DFT results

compound  symmetry  case  theory  remark  result  experiment
Al3Zr  P4/mmm  -  SCAN+rVV10  -  cell volume per atom 17.8 A^3/atom  Al3Zr (I4/mmm): volume 17.26 Å³/atom (diffraction)
La5YAu4Cd2  I4mm  -  DFT-PBEsol  -  single-crystal elastic constant C33 78.88 GPa; single-crystal elastic constant C44 21.01 GPa; Poisson's ratio ν_H in the Hill approximation 0.374; longitudinal sound speed in the polycrystalline material 3.092 km s⁻¹; isotropic aggregate V_S 1.387 km s⁻¹; elastic Debye temperature θ_D 157.0 K  -
W5Au  Cmmm  -  DFT (r2SCAN)  -  cell volume per atom 16.1 A^3/atom  -
CdHgS2  C2  +1.2% biaxial strain in the (010) plane  DFT (r2SCAN)  -  cell volume per atom 23.1 A^3/atom  -
VAgGa  P4/nmm  -  DFT-PBEsol  -  minimum optical phonon frequency ω_min at the Γ point (imaginary modes negative) 87.80 cm-1; ab-plane electron-phonon resistivity at 300 K 11.96 μΩ·cm; ρ_c (phonon-limited, 300 K) 154.9 μΩ·cm; electron-phonon coupling strength λ 0.305; electron mean free path at 300 K 8.674 nm  -
CsMgSbBr6  P312  -  r2SCAN+D3(BJ)  -  cell volume per atom 38.9 A^3/atom  -
Mg2HfZrPt4  P4/mmm  -  PET-MAD-S 1.6 (machine-learned potential)  -  formation enthalpy -1.05 eV atom⁻¹  -
MnFe2Pt3  P2/m  on the lattice of MnFe2Ni3  DFT-PBEsol  doubtful  N(E) within ~0.2 eV of E_F 1.178 states/eV per atom; spin polarization ratio near the Fermi energy 2.11 %; maximum local spin moment 1.538 Bohr magnetons  -
Y2Ag2SeS3  Cm  -  revTPSS  doubtful: it includes the strain energy of another functional's geometry  mixing energy relative to YAgS2 and YAgSe2 in the C2/m structure 2.872 meV atom⁻¹  -
Ag2ZnPbTe4  I-42m  -  DFT (r2SCAN)  -  mass per unit volume 6.279 g/cm³; average nearest-neighbor distance 2.722 angstrom; unit-cell edge length a 6.381 angstrom; unit-cell edge length c 12.97 angstrom; average Pb-site bond length (4 nearest neighbors) 2.938 angstrom  -
Cd4ZnTe5  R3m  -  DFT-PBEsol  -  cell volume per atom 32.9 A^3/atom  -
RhCu2In  P4/mmm  -  DFT (r2SCAN)  -  N(E) within ~0.2 eV of E_F 0.234 states/eV per atom; Fermi-surface average of v_F 6.985 10⁵ m/s  -